{"formula": "RuCo3Si8", "sg": "C2/m", "xc": "PET-OMat-S (machine-learned potential)", "incompressibility [GPa]": 156}
{"formula": "MoSn2", "sg": "P6222", "xc": "r²SCAN", "cell volume per atom [Å^3/atom]": 19.5}
{"formula": "4H-SiC", "sg": "P6_3mc", "xc": "HSE03", "calculated E_gap [eV]": 2.96, "measured": "band gap = 3.2 eV (4H, scanning tunnelling spectroscopy)"}
{"formula": "α-SnO", "case": "biaxially strained by +0.8% in the (001) plane", "xc": "PBE+D3(BJ)", "remark": "without LO-TO splitting", "highest optical phonon frequency at Γ [cm⁻¹]": 437}
{"formula": "ZnTe", "sg": "F-43m", "xc": "GW (G₀W₀@PBE)", "calculated E_gap [eV]": 2.04, "measured": "band gap = 2.26 eV"}
{"formula": "Nb3VCN3", "sg": "Pmm2", "case": "-2% uniaxial strain parallel to [010]", "xc": "PBE", "D(E) averaged from about 0.2 eV below to about 0.2 eV above E_F [states/eV per atom]": 0.535, "strain energy per atom [meV/atom]": 8.075, "uniaxial stress σ (positive in tension) [GPa]": -12.61}
{"formula": "Ti5Mo2C3N4", "sg": "Cm", "case": "biaxially strained by +3% in the (001) plane", "xc": "PBEsol", "cell volume per atom [Å^3/atom]": 10.0}
{"formula": "La2HgPbSi2", "sg": "Imm2", "case": "+0.75% uniaxial strain parallel to [100]", "xc": "PBE", "D(E) averaged from about 0.2 eV below to about 0.2 eV above E_F [states/eV per atom]": 0.371}
{"formula": "tetragonal BaTiO3", "xc": "PBEsol+U", "remark": "doubtful", "cell volume per atom [Å^3/atom]": 12.9, "measured": "volume = 12.86 Å³/atom (diffraction)"}
{"formula": "Pb2ZrTiO6", "sg": "Pmm2", "case": "started as Pm", "xc": "SevenNet-l3i5 (machine-learned potential)", "E_form [eV/atom]": -2.37}
{"formula": "AlN", "sg": "P-6m2", "xc": "LDA", "calculated smallest direct gap [eV]": 1.785, "measured": "AlN (F-43m): smallest direct gap = 5.93 eV (film, spectroscopic ellipsometry)"}
{"formula": "W3MoS3Se5", "sg": "Cm", "case": "-1.6% biaxial strain in the (100) plane", "xc": "PBE+D3(BJ)", "maximum distance from S to its first-shell neighbors [Å]": 2.407, "ε_zz (z normal to the (100) plane) [%]": 0.602}
{"formula": "CuO", "sg": "P42/mmc", "case": "+2% uniaxial strain along [110]", "xc": "PBE", "frequency of the lowest Γ-point optical mode (negative values denote imaginary frequencies) [cm⁻¹]": 171.7}
{"formula": "hexagonal La2O3", "sg": "P-3m1", "xc": "PBE", "density [g/cm³]": 6.517, "mean NN distance [Å]": 2.443, "unit-cell parameter a [Å]": 3.938, "c lattice constant [Å]": 6.182, "mean La-site bond distance (CN = 7) [Å]": 2.541, "measured": "density = 6.51 g/cm³ (approximate), a = 3.938, c = 6.142 Å (hexagonal)"}
{"formula": "half-Heusler MgAuSn", "case": "+2.4% uniaxial strain parallel to [110]", "xc": "PBE+D3", "cell volume per atom [Å^3/atom]": 23.0, "measured": "unstrained MgAuSn (F-43m): volume = 21.95 Å³/atom (diffraction)"}
{"formula": "GdGa", "sg": "Cmcm", "case": "biaxially strained by +1% in the (001) plane", "xc": "PBEsol", "cell volume per atom [Å^3/atom]": 24.0}
{"formula": "CsBr2Cl", "sg": "P4/mmm", "xc": "PET-MAD-S 1.6 (machine-learned potential)", "E_form [eV/atom]": -1.23}
{"formula": "Mg2SnS3", "sg": "P-3m1", "xc": "PBEsol", "remark": "without LO-TO splitting", "highest optical phonon frequency at Γ [cm⁻¹]": 343}
{"formula": "Sc2PBr", "sg": "P4/mmm", "xc": "PET-MAD-S 1.6 (machine-learned potential)", "cell volume per atom [Å^3/atom]": 18.7}
{"formula": "TaGe", "sg": "F-43m", "xc": "MACE-MPA-0 (machine-learned potential)", "cell volume per atom [Å^3/atom]": 24.2}
{"formula": "CuIn2", "sg": "Fm-3m", "xc": "r²SCAN", "cell volume per atom [Å^3/atom]": 20.8}
{"formula": "PbSeO3", "case": "sheet, +1.5% biaxial strain in its plane", "xc": "PBEsol", "electron affinity [eV]": 2.34}
{"formula": "BiSi2NbO8", "sg": "I-4m2", "case": "under uniaxial strain of +2.25% in the [001] direction, other dimensions fixed", "xc": "PBE", "CBM effective mass [m₀]": 1.46}
{"formula": "Ga3Sb2As", "sg": "P3m1", "case": "-0.75% biaxial strain in the (0001) plane", "xc": "PBE", "D(E) averaged from about 0.2 eV below to about 0.2 eV above E_F [states/eV per atom]": 0.028}